| Formula | Symmetry | Theory | Result | experiment |
|---|---|---|---|---|
| In1 Sc1 Se2 Te1 | R3m, No. 160 | PBE+D3(BJ) | crystal density 5.633 g/cm^3; mean nearest-neighbor separation 2.751 Å; unit cell dimension a 3.998 Å; cell parameter along the c axis 28.45 Å; mean bond length between the Sc site and its 6 nearest neighbours 2.753 Å | - |
| Hg5 S2 Te3 | I4/mmm, No. 139 | DFT (PBEsol) | crystal density 9.708 g/cm^3; mean nearest-neighbor separation 2.800 Å; unit cell dimension a 4.128 Å; cell parameter along the c axis 29.11 Å; average distance from the Hg site to its first coordination shell 2.878 Å | - |
| In1 Sc1 Se3 | Cm, No. 8 | DFT (PBE) | crystal density 5.004 g/cm^3; mean nearest-neighbor separation 2.650 Å; unit cell dimension a 13.96 Å; unit-cell parameter b 3.963 Å; cell parameter along the c axis 9.993 Å; ∠(a, c) of the conventional cell 107.7 ° | - |
| B1 N2 Sc1 | R3m, No. 160 | rev-vdW-DF2 | crystal density 3.491 g/cm^3; mean nearest-neighbor separation 1.706 Å; unit cell dimension a 2.995 Å; cell parameter along the c axis 15.39 Å; mean bond length between the Sc site and its 3 nearest neighbours 1.987 Å | - |
| Bi1 In1 O4 | Cmcm, No. 63 | DFT-LDA | crystal density 7.316 g/cm^3; mean nearest-neighbor separation 2.020 Å; unit cell dimension a 5.783 Å; unit-cell parameter b 9.199 Å; cell parameter along the c axis 6.618 Å; mean bond length between the Bi site and its 4 nearest neighbours 2.013 Å | - |
| As1 Ga3 N2 | P3m1, No. 156 | DFT (PBE) | crystal density 5.643 g/cm^3; mean nearest-neighbor separation 2.051 Å; unit cell dimension a 3.471 Å; cell parameter along the c axis 8.804 Å; average distance from the Ga site to its first coordination shell 2.055 Å | - |
| niobium | Im-3m, No. 229 | DFT (PBE) | crystal density 8.530 g/cm^3; mean nearest-neighbor separation 2.864 Å; unit cell dimension a 3.307 Å; mean bond length between the Nb site and its 8 nearest neighbours 2.864 Å | density 8.578 g/cm³ (bcc (A2), 293 K), a = 3.3 Å (body-centred cubic, 300 K, X-ray diffraction) |
| Al1 In3 N6 Sc2 | P31m, No. 157 | DFT-LDA | crystal density 5.510 g/cm^3; mean nearest-neighbor separation 2.001 Å; unit cell dimension a 5.943 Å; cell parameter along the c axis 5.373 Å; mean bond length between the Sc site and its 4 nearest neighbours 2.099 Å | - |
| Bi1 Na1 Se1 Te1 | P3m1, No. 156 | DFT (PBEsol) | crystal density 5.258 g/cm^3; mean nearest-neighbor separation 2.890 Å; unit cell dimension a 5.073 Å; cell parameter along the c axis 6.214 Å; mean bond length between the Bi site and its 4 nearest neighbours 2.921 Å | - |
| Mo1 Te4 W1 | P-6m2, No. 187 | rev-vdW-DF2 | crystal density 8.606 g/cm^3; mean nearest-neighbor separation 2.734 Å | - |
| Mg2 O5 Sn3 | I-4m2, No. 119 | DFT (PBEsol) | crystal density 4.932 g/cm^3; mean nearest-neighbor separation 2.041 Å; unit cell dimension a 3.248 Å; cell parameter along the c axis 30.94 Å; mean bond length between the Sn site and its 4 nearest neighbours 2.481 Å | - |
| body-centered cubic potassium | - | DFT (PBEsol) | crystal density 0.939 g/cm^3 | density 0.856 g/cm³ (293 K) |